rhombohedral perovskite NbKO3, +1.6% biaxial strain in the (0001) plane by DFT-LDA → volume 12.7 Å³/atom; vs experiment: unstrained NbKO3 (P4mm): volume 12.98 Å³/atom (diffraction)
Zn2CdTe3 (C2221, No. 20), +2.25% biaxial strain in the (100) plane, other dimensions held by GLLB-SC → mean electron mass 0.08 m_e
GeS (R3m, No. 160) by DFT-LDA (remark: without LO-TO splitting) → top optical phonon 137 cm-1
Tl3SbS3 (R3m, No. 160) by HSE06@PBE → calculated smallest direct gap 1.775 eV
GaIn2P3 (P3m1, No. 156), +2.4% shear strain between [1-100] and [11-20] by GW (G0W0@PBE) → calculated smallest direct gap 1.075 eV
Ga5Al3N8 (P3m1), on the lattice of In5Al3N8 by DFT (PBE) → mean electron mass 0.11 m_e
Ga3B3N4P2 (P3m1, No. 156) by optB88-vdW → density of states within about 0.4 eV of the Fermi level 0.228 states/eV per atom
MoSiC2 (P3m1), +3% biaxial strain in the (11-20) plane by DFT (PBEsol) → calculated band gap 0.00 eV
MoC (P63/mmc, No. 194) by r²SCAN+rVV10 → density of states within about 0.2 eV of the Fermi level 0.361 states/eV per atom, mean Fermi velocity 3.676 10⁵ m/s
CuZnO2 (P-6m2) by DFT (PBE) (remark: doubtful: the cell is unstable against strain in DFT) → Young's modulus (Hill average) 56.40 GPa
AlBNAs (Pmm2) by DFT (PBEsol) → energy of formation -0.27 eV/atom
CuPt (P4/mmm, No. 123), at 3 GPa by PET-OMat-S (machine-learned potential) → volume 13.6 Å³/atom